NbNiB2 in Pnma, (001) surface, 4.1 Å film; HSE12; calculated band gap Eg: 0.00 eV
NiRu2Lu3 in P4/mmm; r2SCAN; bulk modulus: 123 GPa
zinc telluride; WC; calculated largest energy gap near the Fermi level: 1.232 eV; calculated energy gap between occupied and unoccupied states: 1.232 eV; vs experiment: band gap = 2.26 eV (bulk)
skippenite (Bi2Se2Te) in R-3m, Cl replacing Te, 14.3% Cl substitution; HSE06+D3(BJ); calculated largest energy gap near the Fermi level: 0.896 eV; calculated energy gap between occupied and unoccupied states: 0.000 eV; vs experiment: undoped Bi2Se2Te (alloy, R-3m): band gap = 0.25 eV (ARPES at 10-80 K)
Mg4In4Sn in I4/mmm, neutral In-on-Mg antisite, 27-atom cell; r2SCAN+rVV10; electronic DOS in a window of about ±0.4 eV centered on the Fermi energy: 0.377 states/eV per atom
famatinite Cu3SbS4, Hf replacing Sb, on 1 of 4 sublattice sites; rev-vdW-DF2; electronic DOS in a window of about ±0.4 eV centered on the Fermi energy: 0.400 states/eV per atom
Sn5Se6 in C2/m; rev-vdW-DF2; formation energy: -0.40 eV atom⁻¹
Ag5AuTe8 in I-4, neutral C in an interstitial position, 28-atom cell, chemical potentials of the pure elements; PBEsol; ΔEf: 3.60 eV
InAg6Sb in P4/mmm; SOGGA11; electronic DOS in a window of about ±0.4 eV centered on the Fermi energy: 0.271 states/eV per atom
Zn2Ag2Ca in I4/mmm, neutral Ca vacancy, 25-atom cell, chemical potentials of the pure elements; optB86b-vdW (remark: doubtful: it includes the strain energy of another functional's geometry); ΔEf: 2.86 eV
magnesium telluride in R-3m, Cd replacing Mg, on 1 of 14 sublattice sites; PET-OMat-S+D3(BJ) (machine-learned potential); energy of substitution: 0.93 eV
InAuPt6 in P4/mmm, neutral Pt on the In site, 32 atoms per supercell; r2SCAN; mean outward NN displacement Δr around the defect: -0.018 angstrom; displacement d_max of the most displaced host atom: 0.021 angstrom
InAl4Sb5 in I-4, (100) surface, 19.7 Å film; HSE06; VBM depth below vacuum: 5.02 eV
Zr3CrAl2C2 in P3m1, Mn substituting for Cr, 1 in 4; HSE03; electronic DOS in a window of about ±0.4 eV centered on the Fermi energy: 0.303 states/eV per atom; spin polarisation of the electronic states near the Fermi level: 6.15 %; total magnetic moment per cell: 8.816 μB; maximum local spin moment: 3.490 μB
Al3In4Sb7 in Cm, neutral O in an interstitial position, 42-atom cell, chemical potentials of the pure elements; SevenNet-0+D3(BJ) (machine-learned potential); ΔEf: -2.64 eV
ScGdGe (100) surface in I4/mmm, film thickness 8.4 Å; HSE06; electronic DOS in a window of about ±0.2 eV centered on the Fermi energy: 0.357 states/eV per atom; spin polarisation of the electronic states near the Fermi level: 84.58 %; maximum local spin moment: 7.372 μB
MnV2Ti2 (101) surface in I4/mmm, film thickness 11.8 Å; MACE-MPA-0 (machine-learned potential); surface energy per unit area: 2.32 J/m^2
In2Ga2S3Se in Cm, sheet, 2 layers; r2SCAN+D3(BJ) (remark: doubtful); electron affinity (EA): 4.29 eV
Zn5PdSc2 in P2_1/m, Hf replacing Sc (10-fold site), on 1 of 8 sublattice sites; PBEsol+DMFT; max. long-lived d moment (PM state): 0.000 μB; maximum equal-time d-shell moment: 0.709 μB
SnSb3 in R-3m, Pb replacing Sb, on 1 of 24 sublattice sites; PBEsol; energy of substitution: 0.26 eV
Sn5Ge3O8 in Pmm2; GW (G₀W₀@r2SCAN); calculated smallest direct gap: 0.609 eV
Mg2Al2S2Se3, neutral Se vacancy (6-fold site) in a sheet, 36-atom cell; HSE06; electron affinity (EA): 2.87 eV
Zn2ZrMg (110) surface in P4/mmm, film thickness 4.4 Å; HSE06 (remark: doubtful: it includes the strain energy of another functional's geometry); surface energy per unit area: 1.19 J/m^2
Pt5S2Se6Te2 in P1, Bi replacing Te (site 1 of 2), on 1 of 4 sublattice sites; r2SCAN+D3(BJ); energy of substitution: 0.17 eV
Ga3Rh2La3 in P-62m; WC; electronic DOS in a window of about ±0.4 eV centered on the Fermi energy: 0.778 states/eV per atom
nickel perrhenate in P-3m1, atomically thin sheet, 1L; vdW-DF2; hole effective mass (harmonic mean over directions): 2.496 m0; maximum local spin moment: 1.620 μB
Ni4MgP2 (11-20) surface in R-3m, film thickness 3.8 Å; r2SCAN+rVV10; E_vac − EF: 4.43 eV
Ag2SiSe3 (100) surface in Cmc2_1, film thickness 12.0 Å; PBEsol; electron affinity (EA): 4.19 eV
iridium triarsenide in Im-3, Os replacing Ir, on 1 of 8 sublattice sites; BLYP; calculated energy gap between occupied and unoccupied states: 0.000 eV
Mo3SnS5Se3 in P3m1, neutral Sn-on-S antisite (site 1 of 5), 36-atom cell, from the pure elements; LDA (remark: doubtful: it includes the strain energy of another functional's geometry); ΔEf: 2.95 eV
In2SbAsSn2S2 in Pm; HSE06; calculated band gap Eg: 0.00 eV
TaZr3N2 (010) surface in Cmcm, film thickness 11.0 Å; PBEsol; surface energy per unit area: 2.40 J/m^2